Simulation summary

We ran DFT (PBEsol) on hexagonal MgMoN2 (magnesium molybdenum nitride) [#194] (+1% biaxial strain parallel to (0001)) and found that its a-axis lattice constant is 2.928 Å, its unit-cell parameter c is 10.47 Å, its mass per unit volume is 6.335 g cm⁻³, its mean nearest-neighbour (NN) spacing is 2.128 Å, its minimum first-shell distance around Mo is 2.118 Å and its maximum first-shell Mo–neighbour separation r_max is 2.118 Å. In experiments on unstrained MgMoN2 (P63/mmc), a = 2.924 Å (powder XRD).
When rock-salt SrS (+1.5% biaxial strain parallel to (111)) is calculated with DFT (PBEsol), the a-axis lattice constant is 6.004 Å, the mass per unit volume is 3.675 g cm⁻³, the mean nearest-neighbour (NN) spacing is 3.002 Å, the minimum first-shell distance around S is 3.002 Å, the maximum first-shell S–neighbour separation r_max is 3.002 Å and the strain along the (111) plane normal is -1.229 %. Experiment gives unstrained SrS (Fm-3m) a = 6.02 Å (298 K). Experiment gives unstrained SrS (NaCl type, Fm-3m) a density of 3.7 g/cm³.
We ran DFT (PBEsol) on rhombohedral KYS2 (potassium yttrium sulfide) [#166] (+1.5% biaxial strain parallel to (0001)) and found that its a-axis lattice constant is 4.051 Å, its unit-cell parameter c is 21.49 Å, its mass per unit volume is 3.134 g cm⁻³, its mean nearest-neighbour (NN) spacing is 2.855 Å, its minimum first-shell distance around S is 2.751 Å and its maximum first-shell S–neighbour separation r_max is 2.751 Å. In experiments on unstrained KYS2 (R-3m), a = 4.022 Å (X-ray diffraction).
We ran DFT (PBEsol) on ε-Ni3N and found that its a-axis lattice constant is 4.547 Å, its unit-cell parameter c is 4.238 Å, its mass per unit volume is 8.320 g cm⁻³ and its mean nearest-neighbour (NN) spacing is 1.857 Å. Experimentally, it has a = 4.594, c = 4.325 Å (powder X-ray diffraction). Experimentally, Ni3N (hexagonal, P6322) has a density of 7.66 g/cm³.
When tetragonal B2NP [#115] is calculated with r2SCAN meta-GGA, the a-axis lattice constant is 2.902 Å, the unit-cell parameter c is 4.136 Å, the mass per unit volume is 3.175 g cm⁻³, the mean nearest-neighbour (NN) spacing is 1.738 Å, the minimum first-shell distance around N is 1.688 Å and the maximum first-shell N–neighbour separation r_max is 1.688 Å.
We ran r2SCAN meta-GGA on GaBAs2 [P-4m2] (+2.4% biaxial strain in the (001) plane) and found that its a-axis lattice constant is 3.749 Å, its unit-cell parameter c is 5.280 Å, its mass per unit volume is 5.154 g cm⁻³, its mean nearest-neighbour (NN) spacing is 2.245 Å, its minimum first-shell distance around Ga is 2.404 Å and its maximum first-shell Ga–neighbour separation r_max is 2.404 Å.
When face-centered cubic Pt is calculated with DFT (PBEsol), the a-axis lattice constant is 3.917 Å, the mass per unit volume is 21.57 g cm⁻³, the mean nearest-neighbour (NN) spacing is 2.769 Å, the minimum first-shell distance around Pt is 2.769 Å and the maximum first-shell Pt–neighbour separation r_max is 2.769 Å. Experiment gives Pt (Fm-3m) a = 3.926 Å (fcc) and a density of 21.45 g/cm³ (native platinum).
We ran DFT (PBEsol) on LaCo2B2 [I4/mmm] (+2% uniaxial strain along [001]) and found that its a-axis lattice constant is 3.543 Å, its unit-cell parameter c is 10.34 Å, its mass per unit volume is 7.126 g cm⁻³, its mean nearest-neighbour (NN) spacing is 2.183 Å, its minimum first-shell distance around La is 3.042 Å and its maximum first-shell La–neighbour separation r_max is 3.543 Å. In the lab, unstrained LaCo2B2 (ThCr2Si2 type, I4/mmm) shows a = 3.61, c = 10.2 Å (polycrystal, powder X-ray diffraction).
We ran DFT (PBEsol) on AlB2-type YB2 (-1.2% biaxial strain parallel to (0001)) and found that its a-axis lattice constant is 3.235 Å, its unit-cell parameter c is 3.845 Å, its mass per unit volume is 5.268 g cm⁻³, its mean nearest-neighbour (NN) spacing is 2.138 Å, its minimum first-shell distance around Y is 2.680 Å and its maximum first-shell Y–neighbour separation r_max is 2.680 Å. Experimentally, unstrained YB2 (AlB2 type, P6/mmm) has a = 3.304, c = 3.846 Å and a density of 5.07 g/cm³ (X-ray density).
When cubic ZnTe (zinc telluride) [#216] (+1% biaxial strain parallel to (111)) is calculated with DFT (PBEsol), the a-axis lattice constant is 6.094 Å, the mass per unit volume is 5.665 g cm⁻³, the mean nearest-neighbour (NN) spacing is 2.630 Å, the minimum first-shell distance around Zn is 2.630 Å, the maximum first-shell Zn–neighbour separation r_max is 2.642 Å and the strain along the (111) plane normal is -0.560 %. In experiments on unstrained ZnTe (F-43m), a = 6.104 Å (300 K) and the density is 5.7 g/cm³ (300 K).
We ran DFT (PBEsol) on TaNb2N3 [P-6m2] and found that its a-axis lattice constant is 2.931 Å, its unit-cell parameter c is 8.587 Å, its mass per unit volume is 10.62 g cm⁻³ and its mean nearest-neighbour (NN) spacing is 2.213 Å.
When hexagonal LiBaAs (lithium barium arsenide) [#187] is calculated with DFT (PBEsol), the a-axis lattice constant is 4.481 Å, the unit-cell parameter c is 4.516 Å, the mass per unit volume is 4.635 g cm⁻³ and the mean nearest-neighbour (NN) spacing is 2.869 Å.
When zinc-blende CdSe [#216] is calculated with DFT (PBEsol), the a-axis lattice constant is 6.082 Å, the mass per unit volume is 5.651 g cm⁻³, the mean nearest-neighbour (NN) spacing is 2.634 Å, the minimum first-shell distance around Se is 2.634 Å and the maximum first-shell Se–neighbour separation r_max is 2.634 Å. As measured, CdSe (F-43m) has a = 6.077 Å (zinc blende) and a density of 5.674 g/cm³ (sphalerite).
When HfNiSi [F-43m] (at 8 GPa) is calculated with DFT (PBEsol), the a-axis lattice constant is 5.638 Å, the mass per unit volume is 9.831 g cm⁻³, the mean nearest-neighbour (NN) spacing is 2.441 Å, the minimum first-shell distance around Hf is 2.441 Å, the maximum first-shell Hf–neighbour separation r_max is 2.441 Å and the ΔV/V_0 is -4.250 %.
We ran r2SCAN meta-GGA on zinc-blende ZnSe [#216] and found that its a-axis lattice constant is 5.665 Å, its mass per unit volume is 5.274 g cm⁻³, its mean nearest-neighbour (NN) spacing is 2.453 Å and its shortest interatomic distance involving Zn is 2.453 Å. Experiment gives it a = 5.661 Å (zincblende, 298 K) and a density of 5.26 g/cm³ (theoretical density).
When rutile-type IrO2 (+2.4% biaxial strain parallel to (001)) is calculated with DFT (PBEsol), the a-axis lattice constant is 4.579 Å, the unit-cell parameter c is 3.104 Å, the mass per unit volume is 11.44 g cm⁻³, the mean nearest-neighbour (NN) spacing is 1.982 Å, the minimum first-shell distance around O is 1.982 Å and the maximum first-shell O–neighbour separation r_max is 1.996 Å. Experiment gives unstrained IrO2 (P42/mnm) a density of 11.7 g/cm³. Experiment gives unstrained IrO2 (tetragonal, P42/mnm) a = 4.498, c = 3.154 Å.
We ran r2SCAN meta-GGA on antifluorite Mg2Si (uniaxially strained by +2.4% along [111]) and found that its a-axis lattice constant is 6.363 Å, its mass per unit volume is 1.978 g cm⁻³, its mean nearest-neighbour (NN) spacing is 2.740 Å, its minimum first-shell distance around Mg is 2.740 Å, its maximum first-shell Mg–neighbour separation r_max is 2.801 Å and its mean ε_trans is -0.373 %. Experimentally, unstrained Mg2Si (antifluorite, Fm-3m) has a = 6.338 Å (298 K). Experimentally, unstrained Mg2Si (cubic, Fm-3m) has a density of 1.94 g/cm³ (298 K).
When zinc-blende InP [F-43m] (+1% uniaxial strain along [111]) is calculated with DFT (PBEsol), the a-axis lattice constant is 5.884 Å, the mass per unit volume is 4.753 g cm⁻³, the mean nearest-neighbour (NN) spacing is 2.546 Å, the minimum first-shell distance around P is 2.546 Å, the maximum first-shell P–neighbour separation r_max is 2.555 Å and the mean ε_trans is -0.230 %. Experimentally, unstrained InP (F-43m) has a density of 4.79 g/cm³ (300 K). Experimentally, unstrained InP (zincblende, F-43m) has a = 5.869 Å (table headed low temperature).
When tetragonal MgZn2O3 (magnesium zinc oxide) [#139] (uniaxially strained by -2.25% along [001]) is calculated with DFT (PBEsol), the a-axis lattice constant is 3.034 Å, the unit-cell parameter c is 12.44 Å, the mass per unit volume is 5.891 g cm⁻³, the mean nearest-neighbour (NN) spacing is 2.070 Å, the minimum first-shell distance around O is 2.064 Å and the maximum first-shell O–neighbour separation r_max is 2.145 Å.
When rhombohedral InAlN2 (indium aluminum nitride) [#160] (-1.6% biaxial strain parallel to (0001)) is calculated with DFT (PBEsol), the a-axis lattice constant is 3.248 Å, the unit-cell parameter c is 16.53 Å, the mass per unit volume is 5.601 g cm⁻³, the mean nearest-neighbour (NN) spacing is 1.940 Å, the minimum first-shell distance around N is 1.857 Å and the maximum first-shell N–neighbour separation r_max is 2.167 Å.
When trigonal SrMg2N2 (strontium magnesium nitride) [#164] is calculated with DFT (PBEsol), the a-axis lattice constant is 3.607 Å, the unit-cell parameter c is 6.325 Å, the mass per unit volume is 3.827 g cm⁻³, the mean nearest-neighbour (NN) spacing is 2.272 Å, the minimum first-shell distance around Mg is 2.158 Å and the maximum first-shell Mg–neighbour separation r_max is 2.237 Å. When it is measured, a = 3.622, c = 6.359 Å.
We ran DFT (PBEsol) on fcc Al and found that its a-axis lattice constant is 4.014 Å, its mass per unit volume is 2.772 g cm⁻³, its mean nearest-neighbour (NN) spacing is 2.838 Å and its mean nearest-neighbour (NN) distance of aluminum for a coordination number of 12 is 2.838 Å. Experiment gives it a = 4.049 Å (fcc, powder XRD) and a density of 2.7 g/cm³ (fcc).
We ran DFT (PBEsol) on monoclinic ZrO2 [#14] (at a pressure of 12 GPa) and found that its a-axis lattice constant is 4.964 Å, its unit-cell edge length b is 5.209 Å, its unit-cell parameter c is 5.028 Å, its mass per unit volume is 6.343 g cm⁻³, its mean nearest-neighbour (NN) spacing is 2.041 Å and its minimum first-shell distance around O is 2.013 Å. Measurements on ZrO2 (P21/c) find a = 5.147, b = 5.205, c = 5.319 Å (powder XRD, on the paper's own axes). Measurements on ZrO2 (monoclinic, P21/c) at ambient pressure find a density of 5.65 g/cm³.
We ran DFT (PBEsol) on half-Heusler HfNiSn [F-43m] (at 4 GPa) and found that its a-axis lattice constant is 5.980 Å, its mass per unit volume is 11.05 g cm⁻³, its mean nearest-neighbour (NN) spacing is 2.590 Å, its minimum first-shell distance around Hf is 2.590 Å, its maximum first-shell Hf–neighbour separation r_max is 2.590 Å and its ΔV/V_0 is -2.635 %. Experiment gives HfNiSn (AgAsMg type, F-43m) at ambient pressure a density of 10.5 g/cm³ (powder, X-ray density). Experiment gives HfNiSn (half-Heusler, F-43m) at ambient pressure a = 6.08 Å (synchrotron powder XRD).